DFT results

We ran DFT-PBEsol on rhombohedral CSi3 (R3m) and found that its average volume per atom is 14.3 Å3/atom.

We ran PBE+D3(BJ) on InGaSeTe (Cm) (+1.5% biaxial strain in the (100) plane) and found that its average volume per atom is 30.0 Å3/atom.

When monoclinic Sc2Ga2SiO8 (C2/m) is calculated with DFT-PBE, the average volume per atom is 11.9 Å3/atom.

When wurtzite GaP (P63mc) is calculated with revPBE, the average volume per atom is 21.2 Å3/atom. When GaP (F-43m) is measured, the volume is 20.24 Å³/atom (diffraction).

We ran GFN1-xTB (tight binding) on orthorhombic cobalt ruthenium silicide (Co3RuSi8) (Pmmm) and found that its average volume per atom is 14.4 Å3/atom.

When orthorhombic Cd6S3SeTe2 (Pmm2) is calculated with DFT-PBEsol, the average volume per atom is 28.3 Å3/atom.

We ran DFT-PBEsol on cubic Ni-Cu-Sn compound Ni2CuSn (F-43m) (under 2 GPa) and found that its average volume per atom is 12.9 Å3/atom. Measurements on Ni2CuSn (Fm-3m) at ambient pressure find a volume of 13.05 Å³/atom (diffraction).

When W4S5Te3 (Pm) (at 3 GPa) is calculated with PBE+D3(BJ), the average volume per atom is 19.0 Å3/atom.

We ran DFT-PBE on rhombohedral scandium gallium magnesium oxide (ScGaMgO4) (R3m) (biaxially strained by +4.5% in the (10-10) plane) and found that its average volume per atom is 12.2 Å3/atom.

When NaLiNb2O6 (R3) (+2% uniaxial strain along [0001]) is calculated with DFT-PBEsol, the average volume per atom is 11.5 Å3/atom.

When As2InB3N6 (P3m1) is calculated with PBE+D3(BJ), the average volume per atom is 12.2 Å3/atom.

We ran GFN1-xTB (tight binding) on Ga6PAs5 (P3m1) (+1.2% biaxial strain in the (10-10) plane) and found that its average volume per atom is 24.1 Å3/atom.